HSE06 predicts that BaMo2TeO9 (space group P21) has a calculated smallest direct gap of 4.11 eV and a calculated E$_{g}$^SOC of 4.01 eV.
HSE06 gives tetragonal Ag$_{2}$CdGeTe$_{4}$ (space group I$\bar{4}$, no. 82) a calculated smallest direct gap of 0.82 eV and a calculated E$_{g}$^SOC of 0.57 eV.
r2SCAN predicts that a neutral vacant platinum site in orthorhombic ScPtSi (space group Pnma, no. 62) (under platinum-rich conditions) has a formation enthalpy of 3.5 eV.
r2SCAN predicts that monoclinic Sr$_{3}$IrZn$_{3}$ (space group C2/m, no. 12) has a formation energy per atom of -0.3 eV atom⁻¹.
HSE06+D3 gives monoclinic Tl$_{2}$TeO$_{2}$F$_{4}$ (space group C2/m, no. 12) a calculated smallest direct gap of 4.76 eV, a calculated E$_{g}$^SOC of 4.58 eV, a D$_{calc}$ of 6.24 g/cc and an E$_{hull}$ (compound itself excluded from the hull) of 3 meV per atom.
r2SCAN gives the (1 3 1) surface plane of orthorhombic Fe$_{2}$Ir (space group Cmcm, no. 63) a surface energy σ of 2.5 J m-2.
HSE06+D3 predicts that TlIn7Sb24S48 (space group Cm) has a magnetic moment per atom of 0.0 Bohr magnetons per atom.
r2SCAN+rVV10 gives tetragonal Hg$_{3}$ZnSe$_{4}$ (space group I$\bar{4}$2m, no. 121) a formation energy per atom of -0.4 eV atom⁻¹.
r2SCAN+U gives monoclinic ScTi$_{2}$O$_{5}$ (space group Cc, no. 9) a maximum local magnetic moment of 0.62 Bohr magnetons, a magnetization of 0.13 T and a magnetic energy difference ΔE = E$_{other}$ − E$_{FM}$ (lowest-energy other order) of 1 meV per magnetic atom.
HSE06 gives Sr6NbO8 (space group Fm-3m) a calculated E$_{gap}$ of 1.3 eV.
r2SCAN+rVV10 predicts that triclinic Ge$_{2}$Cl$_{3}$F (space group P$\bar{1}$, no. 2) has a magnetic moment per atom of 0.0 Bohr magnetons per atom.
r2SCAN gives L21 Ni$_{2}$NbAl a D$_{calc}$ of 7.49 g/cc, an E$_{hull}$ (compound itself excluded from the hull) of 19 meV per atom, an energy of cohesion of 5.28 eV atom⁻¹ and a N(E$_{F}$) of 0.54 per eV per atom.
r2SCAN predicts that Cu2BeSnS4 (space group I-42m) has a r2SCAN high-frequency relative permittivity of 8.93.
In experiments on GaS (P63/mmc), the band gap is 2.53 eV (beta polytype, hexagonal, 300 K, photomodulated reflectance) and the smallest direct gap is 2.92 eV (modulated reflectance at room temperature). QSGW with the vertex predicts that beta-GaS (space group P63/mmc) has a vertex-corrected QSGW band gap of 2.96 eV and a minimum direct band gap from QSGW with vertex corrections of 3.19 eV.
r2SCAN+rVV10 gives orthorhombic AgHg$_{2}$BS$_{4}$ (space group Pmn2$_{1}$, no. 31) a D$_{calc}$ of 6.57 g/cc, an E$_{hull}$ (compound itself excluded from the hull) of 22 meV per atom and an energy of cohesion of 3.19 eV atom⁻¹.
r2SCAN predicts that the (11$\bar{2}$1) surface plane of hexagonal BaPt$_{3}$In$_{2}$ (space group P6/mmm, no. 191) has a surface energy σ of 0.9 J m-2.
r2SCAN+rVV10 predicts that tetragonal LiIn$_{7}$Te$_{4}$Se$_{16}$ (space group I$\bar{4}$, no. 82) (remark: the magnetic order is undecided) has a maximum local magnetic moment of 0.12 Bohr magnetons, a magnetization of 0.03 T and a magnitude of the spin polarization at the Fermi level of 84 %.
r2SCAN gives the (3 1 1) surface plane of orthorhombic Ta$_{2}$NbRh$_{3}$ (space group Pmma, no. 51) (remark: perhaps lowered by a distortion) a surface energy σ of 2.4 J m-2.
r2SCAN gives Li18PtTa17O36 (space group P3m1) a D$_{calc}$ of 9.57 g/cc, an E$_{hull}$ (compound itself excluded from the hull) of 84 meV per atom and an energy of cohesion of 6.29 eV atom⁻¹.
r2SCAN predicts that cubic PdIn (space group Pm$\bar{3}$m, no. 221) has a magnetic moment per atom of 0.0 Bohr magnetons per atom.
r2SCAN predicts that the (11$\bar{2}$0) surface plane of ilmenite-type magnesium metastannate (space group R$\bar{3}$, no. 148) (against: InP) has a depth of the valence band maximum below the vacuum level in semilocal DFT of 8.25 eV and an EA (semi-local DFT) of 4.71 eV.
G0W0 with spin-orbit coupling gives tetragonal Zn$_{5}$TeSe$_{4}$ (space group I$\bar{4}$m2, no. 119) a calculated E$_{gap}$ of 2.2 eV.
HSE06+D3 predicts that rhombohedral GaAlSbAs (space group R3m, no. 160) has a calculated smallest direct gap of 0.35 eV, a calculated E$_{g}$^SOC of 0.14 eV, a D$_{calc}$ of 4.86 g/cc and an E$_{hull}$ (compound itself excluded from the hull) of 99 meV per atom.
r2SCAN gives MgPd (space group P4/mmm) a formation energy per atom of -0.7 eV atom⁻¹.